crystal & symmetry & system & observed & functional & remark & volume [Å³ per atom] \\
\hline
Sn2Te5 & C2/m & - & - & DFT-r2SCAN & - & 36.8 \\
GeS2 & P3121 & -0.75% biaxial strain in the (0001) plane & unstrained GeS2 (I-42d): volume 22.88 Å³/atom (diffraction) & DFT-HSE06 & - & 23.3 \\
trigonal Al1 F4 Ga3 S4 & P3m1, no. 156 & - & - & vdW-DF3-opt2 & - & 19.2 \\
triclinic As4 Cs3 H4 Rb1 & P1, no. 1 & at 1 GPa & - & DFT-HSE06 & - & 27.0 \\
WZrS2Se2 & P3m1 & - & - & GFN1-xTB (tight binding) & doubtful: it relaxed to a cell whose proportions differ from the given one's by over 8% & 20.0 \\
monoclinic Cs3 Li2 P2 Rb1 & Pm, no. 6 & -3% uniaxial strain along [100] & - & rev-vdW-DF2 & - & 34.5 \\
tetragonal Ge3 Mn4 Sn1 Sr4 & I4mm, no. 107 & - & - & PET-OMat-S (machine-learned potential) & not the ground state & 25.1 \\
orthorhombic H2 Hf1 Se1 & Pmn2$_{1}$, no. 31 & - & - & MACE-MPA-0 (machine-learned potential) & - & 12.0 \\
tetragonal Cu1 Hf2 N1 Zr1 & P4/mmm, no. 123 & - & - & DFT-HSE06 & - & 16.8 \\
hexagonal Au1 Sc2 Si2 Zn1 & P$\bar{6}$m2, no. 187 & - & - & DFT-r2SCAN & - & 17.4 \\
tetragonal Ag1 Pd2 Sn1 & P4/mmm, no. 123 & - & - & MACE-MPA-0 (machine-learned potential) & - & 17.5 \\
tetragonal Hg1 Na1 O4 Sb1 & I$\bar{4}$, no. 82 & - & - & DFT-PBEsol & - & 18.5 \\